When Ca5Pd6Ge6 (Im-3m) is calculated with PBEsol, at 300 K with vibrations, the volume at 300 K with vibrations by PBEsol is 19.63 Å³ per atom. Measurements on it find a volume of 19.88 Å³/atom (293 K, diffraction).
We ran r2SCAN on LiB3 (I-4m2) and found that its net moment is 0.00 μB/atom.
When WMg2SrN4 (I-42m) is calculated with r2SCAN, the energy of formation is -1.06 eV/atom.
When PdTeBr2 (P-1) is calculated with r2SCAN+rVV10, averaged at 300 K, the mean hole mass is 1.15 mₑ.